YLuF6 (P2/m) | optB88-vdW (remark: doubtful) | reciprocal of the direction-averaged inverse hole effective mass 2.946 m_e
Pb8S2Se3Te3 (Pmm2), +2% uniaxial strain along [001] | r2SCAN+rVV10 (remark: doubtful) | conduction-band effective mass 1.26 m_e
TaNbO5 (Cmcm) | GGA-PBEsol | calculated Eg (direct) 1.287 eV
4H-SiC (P63mc), -3% uniaxial strain along [0001] | GGA-PBEsol | ε(0) 10.5 [measured: unstrained SiC (4H, P63mc): static permittivity = 10.2]
Ba2Bi2Te5 (P-3m1), on the lattice of Pb2Bi2Te5 | rVV10 | lowest ω_opt(Γ) (< 0 if imaginary) -30.23 1/cm
Mg2SnSiN4 (I-4), -3% biaxial strain in the (001) plane | GGA-PBEsol | conduction-band effective mass 0.26 m_e
C5SiN8 (I-4) | PET-OMat-S (machine-learned potential) | V/N 6.5 Å³ per atom
Pb2ZrTiO6 (Pmm2), +4.5% biaxial strain in the (001) plane, other dimensions held | GGA-PBEsol | average in-plane stress (tensile positive) 10.34 GPa
InAl2P3 (Pmm2), -3.6% biaxial strain in the (010) plane | MS2 | V/N 21.0 Å³ per atom
galena (PbS) (Fm-3m) | DFT-LDA (remark: doubtful: the gap is so narrow that the bands may be crossed or inverted) | calculated E_gap 0.08 eV [measured: band gap = 0.4 eV (bulk)]
Cs2TlBiCl6 (Fm-3m), on the lattice of Cs2TlBiBr6 | GGA-PBE | ⟨dNN⟩ 3.122 Å | mean bond length between the Cl site and its 2 nearest neighbours 3.024 Å
BaAg2TiSe4 (I222), -3% biaxial strain in the (010) plane | GGA-PBEsol | longest Se–neighbour distance in the first coordination sphere 2.509 Å | strain component in the direction normal to (010) 4.022 %
Mg2PBr (R3m), -3% biaxial strain in the (11-20) plane, other dimensions held | GLLB-SC | conduction-band effective mass 0.28 m_e
TiSiO4 (P-3m1) | MACE-MPA-0 (machine-learned potential) | formation enthalpy -2.99 eV/atom
Nb2RuCo (P4/mmm) | GGA-PBEsol (remark: not the ground state) | lowest ω_opt(Γ) (< 0 if imaginary) 51.44 1/cm
Li4V3SbO8 (C2/m) | PBE+U | maximum local spin moment 1.940 μ_B
wurtzite CdSe (P63mc), at 2 GPa | r²SCAN | calculated E_gap 1.30 eV [measured: CdSe (wurtzite, P63mc) at ambient pressure: band gap = 1.75 eV (298 K)]
SiO2 (C2/c) | Tersoff (force field) | V/N 16.0 Å³ per atom [measured: SiO2 (P3121): volume = 12.58 Å³/atom (diffraction)]
NaRb3H4 (Pmmm) | r²SCAN | calculated E_gap 2.83 eV
BaSrNbZrO6 (Pmmm), on the lattice of BaSrNbTiO6 | GGA-PBEsol | average DOS within approximately ±0.2 eV of the Fermi level 0.209 states/eV per atom
Ta2O5 (Cmmm) | DFT-LDA | calculated Eg (direct) 2.700 eV [measured: Ta2O5 (Amm2): band gap = 4.0 eV (powder, diffuse reflectance)]
TiCu2Al (P4mm) | GGA-PBEsol | average DOS within approximately ±0.2 eV of the Fermi level 0.621 states/eV per atom | average electron speed at the Fermi level 3.612 10⁵ m/s
La5YO9 (P3m1), -0.75% biaxial strain in the (11-20) plane | GGA-PBE | calculated E_gap 3.83 eV
Zr3HfO8 (P4/mmm) | HSE06@PBE | calculated Eg (direct) 5.417 eV
AgTlI2 (I4/mcm), -0.5% biaxial strain in the (001) plane | HSE06@PBE | calculated E_gap 1.85 eV
GaN5O14 (I-4), at 4.5 GPa | PET-OMat-S+D3(BJ) (machine-learned potential) | V/N 10.6 Å³ per atom [measured: GaN5O14 (C2) at ambient pressure: volume = 12.78 Å³/atom (173 K, diffraction)]
ZrHf2NbN4 (Cmmm), -1.2% uniaxial strain along [010] | GGA-PBEsol | lattice constant a 6.346 Å | b-axis lattice constant 8.859 Å | c-axis lattice parameter 3.172 Å | mass density 11.12 g cm⁻³ | ⟨dNN⟩ 2.213 Å | shortest Hf–X distance (X in the first shell) 2.215 Å
Hf3ZrO8 (P1), +4.5% shear strain between [010] and [001] | GGA-PBE | reciprocal of the direction-averaged inverse hole effective mass 2.386 m_e
BaLiAgGeSe4 (I-4), +1% uniaxial strain along [001] | GGA-PBEsol | lowest ω_opt(Γ) (< 0 if imaginary) 38.18 1/cm
MgZn2S2Se (P3m1) | PET-OMAD-S+D3(BJ) (machine-learned potential) | lowest ω_opt(Γ) (< 0 if imaginary) 51.83 1/cm
Ti3CrCN3 (Cm), -3% uniaxial strain along [001] | CHGNet 0.3.0 (machine-learned potential) | V/N 9.4 Å³ per atom
LiNiF4 (Cmmm) | DFT-LDA | net magnetization 0.17 μB per atom